{"formula": "Nb2CO2Se", "sg": "P2_1", "xc": "PBEsol", "lattice constant a [Å]": 5.890, "lattice constant b [Å]": 5.114, "lattice constant c [Å]": 6.548}
{"formula": "SiO2", "sg": "Pna2_1", "xc": "PBE", "lattice constant a [Å]": 5.133, "lattice constant b [Å]": 7.110, "lattice constant c [Å]": 5.083, "density [g/cm³]": 2.151, "mean distance to the nearest neighbour [Å]": 1.626, "shortest distance between two atoms [Å]": 1.626, "observed": "SiO2 (hexagonal): density 2650 kg/m³ (298 K)"}
{"formula": "CaPd2Ge2", "sg": "I4/mmm", "xc": "PBE", "lattice constant a [Å]": 4.352, "lattice constant c [Å]": 10.19, "density [g/cm³]": 6.848, "mean distance to the nearest neighbour [Å]": 2.686, "shortest distance between two atoms [Å]": 2.525, "observed": "a = 4.322, c = 9.967 Å (ThCr2Si2-type tetragonal, 300 K, powder XRD)"}
{"formula": "SnO2", "sg": "P3_121", "xc": "PBEsol", "lattice constant a [Å]": 5.234, "lattice constant c [Å]": 6.248, "density [g/cm³]": 5.065, "mean distance to the nearest neighbour [Å]": 1.951, "shortest distance between two atoms [Å]": 1.951, "observed": "SnO2 (phase not stated): density 6950 kg/m³ (tetragonal)"}
{"formula": "CoNiSi2", "sg": "Pmn21", "case": "under -1.5% of biaxial strain in the (100) plane (on the ordered crystal's own axes)", "xc": "PBEsol", "lattice constant a [Å]": 3.224, "lattice constant b [Å]": 5.088, "lattice constant c [Å]": 5.634}
{"formula": "Hf3TiC4", "sg": "Pmmm", "xc": "PBEsol", "lattice constant a [Å]": 3.212, "lattice constant b [Å]": 4.547, "lattice constant c [Å]": 6.419}
{"formula": "NiPd", "sg": "R-3m", "case": "substitutional Co impurity at the Ni site, Co doping level: 6.25%", "xc": "PBEsol", "lattice constant a [Å]": 2.652, "lattice constant c [Å]": 12.52, "mean distance from the doped site to its 12 nearest neighbours [Å]": 2.610, "change in volume per atom [%]": 0.054}
{"formula": "zinc-blende InAs", "sg": "F-43m", "xc": "PBEsol", "lattice constant a [Å]": 6.093, "density [g/cm³]": 5.572, "mean distance to the nearest neighbour [Å]": 2.638, "mean distance from As to its 4 nearest neighbours [Å]": 2.638, "observed": "a = 6.058 Å (298 K), density 5.667 g/cm³ (cubic, 300 K)"}
{"formula": "ordered In0.5Ga0.5AlO3", "sg": "R3", "xc": "PBE", "lattice constant a [Å]": 5.052, "lattice constant c [Å]": 13.73}
{"formula": "ordered Hg0.2Zn0.8S0.6Se0.4", "sg": "Cm", "xc": "PBEsol", "lattice constant a [Å]": 6.771, "lattice constant b [Å]": 3.909, "lattice constant c [Å]": 16.41}
{"formula": "GaInNSb", "sg": "P3m1", "xc": "PBEsol", "lattice constant a [Å]": 3.875, "lattice constant c [Å]": 6.587, "density [g/cm³]": 6.209, "mean distance to the nearest neighbour [Å]": 2.183, "shortest distance between two atoms [Å]": 1.933}
{"formula": "MgZnO2", "sg": "P3m1", "case": "under +0.8% of biaxial strain in the (0001) plane", "xc": "PBE", "lattice constant a [Å]": 3.326, "lattice constant c [Å]": 5.164}